Simulation summary

Compound	Symmetry	Functional	Cell volume per atom [Å³ per atom]	measured
ZrC	P63/mmc	PET-OMat-S (machine-learned potential)	15.4	ZrC (Fm-3m): volume 12.98 Å³/atom (298 K, diffraction)